Computed values

Q: What does r2SCAN+D3(BJ) give for SiP in R3m, rhombohedral?
A: The calculated smallest direct gap is 2.200 eV.
As measured, SiP (Cmc21) has a band gap of 1.71 eV.

Q: What does DFT-r2SCAN give for Au2 Pr1 Si2 in I4/mmm?
A: The net magnetic moment is 0.5 μB per atom.